Within r2SCAN+U, PbNi2F6 (lead nickel fluoride) in Fm-3m, cubic is found to have a largest atomic moment of 1.72 μB, a magnetisation of 0.00 T and a lead of parallel spins over the best other order of -81 meV per magnetic atom.

Within r²SCAN, Fe3Co4Ge (iron cobalt germanide) in Im-3m, cubic is found to have a largest atomic moment of 3.12 μB, a magnetisation of 1.97 T, a size of the spin polarisation at Fermi level of 14 % and a lead of parallel spins over the best other order of 194 meV per magnetic atom.

Within r2SCAN+U, Fe3O5 (iron oxide) in P-1, triclinic is found to have a largest atomic moment of 3.88 μB, a magnetisation of 0.57 T, a size of the spin polarisation at Fermi level of 100 % and a lead of parallel spins over the best other order of -143 meV per magnetic atom.

TiCr2H4 (titanium chromium hydride) in I4/mmm, tetragonal was studied in r²SCAN, where its largest atomic moment equals 2.34 μB, its magnetisation equals 0.00 T, its size of the spin polarisation at Fermi level equals 0.0 % and its lead of parallel spins over the best other order equals -393 meV per magnetic atom.

CaYV2O6 (calcium yttrium vanadium oxide) in P1, triclinic was studied in r2SCAN+U, where its largest atomic moment equals 1.36 μB, its magnetisation equals 0.00 T and its lead of parallel spins over the best other order equals -1.8 meV per magnetic atom.

Within r²SCAN, CsMnP (cesium manganese phosphide) in P4/nmm, tetragonal is found to have a largest atomic moment of 3.91 μB, a magnetisation of 0.00 T and a lead of parallel spins over the best other order of -417 meV per magnetic atom. When CsMnP (P4/nmm) is measured, the ordered moment is 3.55 μB (powder, for Mn, 5 K, neutron diffraction).

CaMn4O8 in P-1 was studied in r2SCAN+U, where its largest atomic moment equals 3.34 μB, its magnetisation equals 0.00 T and its lead of parallel spins over the best other order equals -14 meV per magnetic atom.

Cu3FeCl6 (copper iron chloride) in R-3, rhombohedral was studied in r2SCAN+rVV10, where its largest atomic moment equals 3.76 μB, its magnetisation equals 0.00 T and its lead of parallel spins over the best other order equals -11.7 meV per magnetic atom.

Within r²SCAN, intermetallic ScMn3FeIr5 in I4_1md, tetragonal is found to have a largest atomic moment of 3.64 μB, a magnetisation of 0.00 T, a size of the spin polarisation at Fermi level of 0.0 % and a lead of parallel spins over the best other order of -284 meV per magnetic atom.

KTlNi2Cl6 in Fm-3m was studied in r2SCAN+rVV10, where its largest atomic moment equals 1.51 μB, its magnetisation equals 0.00 T and its lead of parallel spins over the best other order equals -237 meV per magnetic atom.

ordered MnCo2Sn0.5Ge0.5 in R-3m, rhombohedral was studied in r²SCAN, where its largest atomic moment equals 3.25 μB, its magnetisation equals 1.20 T, its size of the spin polarisation at Fermi level equals 59 % and its lead of parallel spins over the best other order equals 47 meV per magnetic atom.

VMnNi6 in P4/mmm was studied in r2SCAN+rVV10, where its largest atomic moment equals 3.67 μB, its magnetisation equals 0.69 T, its size of the spin polarisation at Fermi level equals 35 % and its lead of parallel spins over the best other order equals 86.4 meV per magnetic atom.

LiCrBr3 (lithium chromium bromide) in R3c, rhombohedral was studied in r2SCAN+rVV10, where its largest atomic moment equals 3.65 μB, its magnetisation equals 0.40 T, its size of the spin polarisation at Fermi level equals 100 % and its lead of parallel spins over the best other order equals 8 meV per magnetic atom.

Within r²SCAN, KFeP in P4/nmm is found to have a largest atomic moment of 2.64 μB, a magnetisation of 0.00 T, a size of the spin polarisation at Fermi level of 0.0 % and a lead of parallel spins over the best other order of -240.7 meV per magnetic atom.

Within r²SCAN, U2O5 (diuranium pentoxide) in P6_3/mmc, hexagonal is found to have a largest atomic moment of 1.42 μB, a magnetisation of 0.00 T and a size of the spin polarisation at Fermi level of 0.0 %.

Within r2SCAN+U, Tl2FeVF6 (thallium iron vanadium fluoride) in Immm, orthorhombic is found to have a largest atomic moment of 3.50 μB, a magnetisation of 0.00 T and a lead of parallel spins over the best other order of -1 meV per magnetic atom.

Within r2SCAN+rVV10, RbNi3O6 in C2/m (remark: the magnetic order is undecided) is found to have a largest atomic moment of 0.80 μB, a magnetisation of 0.00 T and a lead of parallel spins over the best other order of -1 meV per magnetic atom.

Within r2SCAN+rVV10, KTi2VO6 (potassium titanium vanadium oxide) in P-1, triclinic is found to have a largest atomic moment of 1.42 μB, a magnetisation of 0.00 T and a lead of parallel spins over the best other order of -6 meV per magnetic atom.

CoNiSi (cobalt nickel silicide) in Pnma, orthorhombic was studied in r²SCAN, where its largest atomic moment equals 0.56 μB, its magnetisation equals 0.24 T, its size of the spin polarisation at Fermi level equals 37 % and its lead of parallel spins over the best other order equals 7 meV per magnetic atom.

CoNi in P63/mmc was studied in PBE, where its largest atomic moment equals 1.75 μB, its magnetisation equals 1.25 T, its size of the spin polarisation at Fermi level equals 74 % and its lead of parallel spins over the best other order equals 69 meV per magnetic atom. Measurements on CoNi (alloy, Fm-3m) find an ordered moment of 1.8 μB (for Co, neutron diffuse scattering). Measurements on CoNi (Fm-3m) find a saturation moment per atom of 1.2 μB (extrapolated to 0 K and infinite field, magnetic induction).

Within r2SCAN+rVV10, Cs2CuO2 (cesium copper oxide) in Ibam, orthorhombic is found to have a largest atomic moment of 0.58 μB, a magnetisation of 0.00 T and a lead of parallel spins over the best other order of -5.7 meV per magnetic atom.

Within r2SCAN+rVV10, NaVF3 (sodium vanadium fluoride) in Fddd, orthorhombic is found to have a largest atomic moment of 2.24 μB, a magnetisation of 0.00 T and a lead of parallel spins over the best other order of -24.4 meV per magnetic atom.

CoGa2O4 in Fd-3m was studied in r2SCAN+U, where its largest atomic moment equals 2.52 μB, its magnetisation equals 0.00 T and its lead of parallel spins over the best other order equals -9 meV per magnetic atom.

Within r2SCAN+U, MnZrCl6 (manganese zirconium chloride) in R-3, rhombohedral is found to have a largest atomic moment of 4.50 μB, a magnetisation of 0.00 T and a lead of parallel spins over the best other order of -2 meV per magnetic atom.

Mg4MnO5 (magnesium manganese oxide) in I4/m, tetragonal was studied in r²SCAN, where its largest atomic moment equals 4.12 μB, its magnetisation equals 0.00 T and its lead of parallel spins over the best other order equals -36 meV per magnetic atom.

MnS (manganese sulfide) in P4/nmm, tetragonal was studied in r2SCAN+rVV10, where its largest atomic moment equals 3.99 μB, its magnetisation equals 0.00 T and its lead of parallel spins over the best other order equals -374 meV per magnetic atom. When MnS (α, Fm-3m) is measured, the ordered moment is 5 μB (for Mn, low temperature, neutron diffraction).

Within r²SCAN, CoIBr in Pna2_1, orthorhombic is found to have a largest atomic moment of 2.42 μB, a magnetisation of 0.00 T and a lead of parallel spins over the best other order of -43 meV per magnetic atom.

FeF3 (iron(III) fluoride) in Immm, orthorhombic was studied in PBE+U, where its largest atomic moment equals 3.72 μB, its magnetisation equals 0.00 T and its lead of parallel spins over the best other order equals -10 meV per magnetic atom. In the lab, FeF3 (Fd-3m) shows an ordered moment of 3.32 μB (for Fe, by neutron scattering). In the lab, FeF3 (R-3c) shows a saturation magnetisation of 0.004 T (300 K, weak net moment of antiferromagnet).

Within r2SCAN+rVV10, MnNi2BeP (manganese nickel beryllium phosphide) in P4/nmm, tetragonal is found to have a largest atomic moment of 3.45 μB, a magnetisation of 0.00 T, a size of the spin polarisation at Fermi level of 0.0 % and a lead of parallel spins over the best other order of -138 meV per magnetic atom.

ZnMnF4 (zinc manganese fluoride) in I4_1md, tetragonal was studied in r2SCAN+U+rVV10, where its largest atomic moment equals 4.21 μB, its magnetisation equals 0.00 T and its lead of parallel spins over the best other order equals -10 meV per magnetic atom.

Within r²SCAN, AgFeCl3 in R3c is found to have a largest atomic moment of 3.50 μB, a magnetisation of 0.00 T and a lead of parallel spins over the best other order of -53 meV per magnetic atom.

Within r2SCAN+U, Ca2FeZrO6 in P21/c (remark: the magnetic order is undecided) is found to have a largest atomic moment of 3.47 μB, a magnetisation of 0.39 T, a size of the spin polarisation at Fermi level of 100 % and a lead of parallel spins over the best other order of 3.9 meV per magnetic atom.